compound, symmetry, case, theory, remark, result, measured
Mg2Hf8Re3Rh7, R3m, -, DFT-PBE, -, average volume per atom 17 A^3/atom, -
YSc2UO6, #26, pH: 7, "a Pourbaix diagram (r2SCAN+U, with tabulated energies of ions and oxides)", -, "Pourbaix decomposition energy at pH 7 and 1.23 V 0.51 eV/atom; mole fraction of constituent elements other than O and H leached or evolved as gas at 1.23 V, pH 7 0.0 %; volume of O-bearing solid corrosion products normalized to the volume of material consumed (pH 7, 1.23 V) 1.1", -
K2CaZnF6, #225, -, hybrid DFT (HSE06), -, calculated Eg (direct) 8.14 eV, -
CsGaSi3As4, #8, -, DFT (r2SCAN), -, crystal density 3.81 g/cm³; energy of cohesion 3.54 eV/atom, -
CoRuO4, #109, -, DFT (r2SCAN), the magnetic order is undecided, maximum on-site magnetic moment 0.29 Bohr magnetons; magnetic polarization J 0.16 T; abs((N_↑ − N_↓)/(N_↑ + N_↓)) at EF 5 %; energy of the lowest non-ferromagnetic order relative to the ferromagnetic state 0.0 meV per magnetic atom, -
VFe2, #139, -, DFT-PBE, -, average volume per atom 12 A^3/atom, -
HfCo8, #139, -, DFT (r2SCAN), -, average volume per atom 12 A^3/atom, -
Na3ScO2(N3)2, #12, -, DFT (r2SCAN), -, optical permittivity ε_opt 2.85; lowest zone-centre optical mode frequency 23 cm⁻¹; highest zone-centre vibrational frequency including the LO shift 2324 cm⁻¹, -
ZrO2 (zirconium(IV) oxide), #12, -, DFT-PBE, -, ΔEf -3.4 eV/atom, "ZrO2 (phase not stated): formation enthalpy -1080 kJ/mol, or -3.73 eV/atom (298 K)"
Mg4Mn2GeO8, #139, -, DFT (r2SCAN), -, maximum on-site magnetic moment 4.10 Bohr magnetons; magnetic polarization J 0.00 T; energy of the lowest non-ferromagnetic order relative to the ferromagnetic state -99 meV per magnetic atom, -
double perovskite Ba2MgMoO6, -, species: CO2 H2O, DFT (r2SCAN), -, exothermicity of the CO2 uptake reaction 1.96 eV per molecule; relative mass taken up as CO2 in the first step 9.0 %; exothermicity of the H2O uptake reaction 0.85 eV per molecule; relative mass taken up as H2O in the first step 7.3 %, -
Cs3MnF7, #127, -, r2SCAN+U, the magnetic order is undecided, maximum on-site magnetic moment 2.50 Bohr magnetons; magnetic polarization J 0.16 T, -
jadeite (NaAlSi2O6), C2/c, -, hybrid DFT (HSE06), -, calculated Eg 7.4 eV, -
Rb3AgSn4, #59, -, DFT-PBE, -, calculated Eg (direct) 0.87 eV, -
LiCuThSe3, #63, -, hybrid DFT (HSE06), -, ΔEf -1.4 eV/atom, -
β-Co2As2O7, C2/m, -, PBEsol+DMFT at 600 K, -, magnetic-ion PDOS normalized to the total DOS at the poorer DMFT gap edge (0 when the gap is absent or determined by a wide band) 0.0 %; DMFT lasting moment m averaged over the Co sites 2.9 Bohr magnetons, -
MnHfTiO5, #36, -, DFT-PBE, -, crystal density 5.79 g/cm³; energy of cohesion 6.66 eV/atom, -
BeMnO2, #115, compare: mixture, DFT-PBE, -, PBE-optimized volume 9.28 A^3/atom; ΔEf (PBE) -1.968 eV/atom; highest PBE-calculated magnetic moment on any atom 3.42 Bohr magnetons, -
CoTe2O5, #113, "double counting: following, kelvin: 600", PBEsol+DMFT at 600 K, -, magnetic-ion PDOS normalized to the total DOS at the poorer DMFT gap edge (0 when the gap is absent or determined by a wide band) 4 %; DMFT lasting moment m averaged over the Co sites 2.9 Bohr magnetons, -
CaPbTe2, P4/mmm, -, r2SCAN+rVV10, -, magnetization M 0.0 μB per atom, -
Rb2ScInBr6, #225, -, r2SCAN+rVV10, -, average volume per atom 37 A^3/atom, -
LaNi2B3, C2/m, no spin, DFT (r2SCAN), -, ΔEf -0.5 eV/atom, -
AgLaOS, P4/nmm, -, DFT-PBE, -, shear modulus G 33.7 GPa; Young's modulus (Y) 88 GPa, -
wurtzite-derived beryllium silicon nitride, -, -, "diffusion Monte Carlo on cohesion (with LDA's fixed nodes, against r2SCAN)", -, diffusion Monte Carlo correction to the cohesive energy -0.05 eV/atom, -